CsNaCl2 in P4/nmm by MACE-MPA-0+D3(BJ) (machine-learned potential) => volume 33.0 Å³/atom
tetragonal AgYF4 in P4/mmm by WC => volume 14.1 Å³/atom
tetragonal Sc2LaO4I in P4/mmm by PBEsol => volume 16.7 Å³/atom
tetragonal Au4Ti in I4/m, +0.75% [100] uniaxial strain by HSE06 => volume 16.9 Å³/atom
tetragonal Al3In2P5 in I-4m2 by PBEsol => volume 22.3 Å³/atom
monoclinic GaAlIn2P2Sb2 in Pm by PBEsol => volume 26.8 Å³/atom
rhombohedral SnPbTe2 in R3m, +1.2% [1-100] uniaxial strain by CHGNet 0.3.0 (machine-learned potential) => volume 34.6 Å³/atom
MnP-type tungsten monophosphide by AM05 => volume 14.3 Å³/atom [lab value: volume 14.39 Å³/atom (diffraction)]
In4CN2O in I-42m by BLYP => volume 17.3 Å³/atom
hexagonal rubidium dichloroiodate (RbICl2) in P63/mmc by PBEsol+D3(BJ) => volume 42.8 Å³/atom
cubic AuCa2Si in Fm-3m by PBEsol => volume 22.5 Å³/atom
rhombohedral AlGa2In2As5 in R3m by LDA => volume 24.4 Å³/atom
L12 Ni3Ge by vdW-DF-cx => volume 11.1 Å³/atom
Hg2SSe in I-42d by r2SCAN+D4 => volume 27.4 Å³/atom
Ti4SbN2S in P-6m2 by SCAN => volume 13.3 Å³/atom
1T-titanium(IV) selenide, +2.4% [1-100] uniaxial strain by r2SCAN+D3(BJ) => volume 22.0 Å³/atom [lab value: unstrained TiSe2 (P-3m1): volume 21.60 Å³/atom (diffraction)]
monoclinic Al3TaTi2 in P2/m by optB88-vdW => volume 16.4 Å³/atom
hexagonal CaBaAs2 in P-6m2 by optB88-vdW => volume 32.1 Å³/atom
K2NiF4-type Rb2MgF4 in I4/mmm by r2SCAN+D3(BJ) => volume 15.9 Å³/atom
monoclinic AlB3N4 in Cm, +0.8% [100] uniaxial strain by rev-vdW-DF2 => volume 8.6 Å³/atom
hexagonal InCu6Cd in P-6m2 by PET-OMAD-S (machine-learned potential) => volume 13.5 Å³/atom
cubic zirconium(IV) silicate (ZrSiO4) in F-43m by r2SCAN => volume 23.4 Å³/atom [lab value: ZrSiO4 (I41/amd): volume 10.99 Å³/atom (diffraction)]
orthorhombic ZnCsI3 in Cmc21, at 3 GPa by LDA => volume 34.3 Å³/atom
rhombohedral AlInSc2N4 in R3m by vdW-DF-cx => volume 10.9 Å³/atom